Simulation summary

Calculations on TaMn4Zn [F-43m] with DFT (r2SCAN) yield a largest spin moment within a sphere of 2.40 μB and a best other order less best altermagnet of -71 meV per magnetic atom.

Calculations on Ba3CaIr2O9 [P-3m1] with DFT (r2SCAN) yield a largest spin moment within a sphere of 0.80 μB.

With DFT (r2SCAN), we obtain for orthorhombic CuF5K [Immm] a largest spin moment within a sphere of 0.37 μB.

With DFT (r2SCAN), we obtain for MnAu5Sb [P4/mmm] a largest spin moment within a sphere of 4.38 μB.

With DFT (r2SCAN), we obtain for trigonal Ba3N6NpP2 [P-3m1] a largest spin moment within a sphere of 1.47 μB.

Calculations on hexagonal Fe3IrNb2 [P63/mmc] with DFT (r2SCAN) yield a largest spin moment within a sphere of 2.71 μB and a best other order less best altermagnet of -185 meV per magnetic atom.

With DFT (r2SCAN), we obtain for monoclinic InMnPd4 [C2/m] a largest spin moment within a sphere of 4.16 μB.

Calculations on monoclinic CuFeSe4 [P21/c] with DFT (r2SCAN) yield a largest spin moment within a sphere of 3.20 μB, a mean spin splitting in the top 1 eV of filled states of 0.063 eV, a mean spin splitting in the bottom 1 eV of empty states of 0.067 eV and a best other order less best altermagnet of 51 meV per magnetic atom.

Calculations on Ni6CuSb [P-6m2] with DFT (r2SCAN) yield a largest spin moment within a sphere of 0.44 μB.

With DFT (r2SCAN), we obtain for La3FeAlS7 [P63] a largest spin moment within a sphere of 3.36 μB, a mean spin splitting in the top 1 eV of filled states of 0.012 eV, a mean spin splitting in the bottom 1 eV of empty states of 0.006 eV and a best other order less best altermagnet of 0.1 meV per magnetic atom.

With DFT (r2SCAN), we obtain for orthorhombic CoFeMn2P2 [Pmc21] a largest spin moment within a sphere of 3.46 μB and a best other order less best altermagnet of -44 meV per magnetic atom.

With r2SCAN+U+rVV10, we obtain for tetragonal Cl5NiTl2 [P4/mmm] a largest spin moment within a sphere of 1.10 μB.

With r2SCAN+U+rVV10, we obtain for hexagonal MoBr3 (molybdenum(III) bromide) [P63/mcm] a largest spin moment within a sphere of 2.25 μB, a mean spin splitting in the top 1 eV of filled states of 0.022 eV, a mean spin splitting in the bottom 1 eV of empty states of 0.050 eV and a best other order less best altermagnet of 0.5 meV per magnetic atom.

Calculations on monoclinic Ce2MgRb3Se6 [C2/m] with r2SCAN+rVV10 yield a largest spin moment within a sphere of 0.59 μB.

With r2SCAN+U, we obtain for monoclinic MnNa2O8S2 [C2/c] a largest spin moment within a sphere of 4.28 μB.

With DFT (r2SCAN), we obtain for tetragonal EuGe2Zn2 [P4/nmm] a largest spin moment within a sphere of 6.84 μB.

With r2SCAN+rVV10, we obtain for trigonal As5La4Mn2 [P-3m1] a largest spin moment within a sphere of 4.00 μB.

With r2SCAN+U, we obtain for GdNi2O4 [C2/c] a largest spin moment within a sphere of 6.87 μB, a mean spin splitting in the top 1 eV of filled states of 0.050 eV, a mean spin splitting in the bottom 1 eV of empty states of 0.035 eV and a best other order less best altermagnet of 3.8 meV per magnetic atom.

Calculations on ZrFeCoSn [F-43m] with DFT (r2SCAN) yield a largest spin moment within a sphere of 1.90 μB.

With DFT (r2SCAN), we obtain for CuAl2CrTi2S8 [Cm] a largest spin moment within a sphere of 2.63 μB.

With DFT (r2SCAN), we obtain for monoclinic FePZr2 [P21/m] a largest spin moment within a sphere of 2.12 μB.

Calculations on monoclinic Cu2K2PaTe4 [C2/m] with r2SCAN+rVV10 yield a largest spin moment within a sphere of 1.07 μB.

With DFT (r2SCAN), we obtain for ZrCo6Ga5 [Cmmm] a largest spin moment within a sphere of 0.93 μB.

Calculations on CdCl2-type nickelous chloride with r2SCAN+U+rVV10 yield a largest spin moment within a sphere of 1.67 μB. Experiment gives it an ordered moment of 2.11 μB (for Ni).

Calculations on Tl2Ba2CaCu2O8 [I4/mmm] with r2SCAN+U yield a largest spin moment within a sphere of 0.55 μB.

Calculations on tetragonal Fe4Ir5Rh4 [I4/m] with DFT (r2SCAN) yield a largest spin moment within a sphere of 3.20 μB and a best other order less best altermagnet of -17 meV per magnetic atom.

Calculations on CaMn2Al9 [P6/mmm] with DFT (r2SCAN) yield a largest spin moment within a sphere of 2.50 μB.

With r2SCAN+rVV10, we obtain for Y2MgBi [P4/mmm] a largest spin moment within a sphere of 0.28 μB.

Calculations on Fe2(TeO3)3 [Pnma] with r2SCAN+U yield a largest spin moment within a sphere of 3.93 μB and a best other order less best altermagnet of -2.9 meV per magnetic atom. Measurements on Fe2(TeO3)3 (phase not stated) find an ordered moment of 4.6 μB (for Fe, helical structure, plane normal along c, neutron diffraction).

With DFT (r2SCAN), we obtain for MnBPO [Pmc21] a largest spin moment within a sphere of 3.96 μB and a best other order less best altermagnet of -74 meV per magnetic atom.

Calculations on triclinic CrPO4 (chromium orthophosphate) [P-1] with r2SCAN+U yield a largest spin moment within a sphere of 2.40 μB. In the lab, CrPO4 (β, CrVO4 type, Cmcm) shows an ordered moment of 2.5 μB (for Cr, neutron diffraction).

Calculations on NiPd2Cu3 [P4/mmm] with DFT (r2SCAN) yield a largest spin moment within a sphere of 0.59 μB.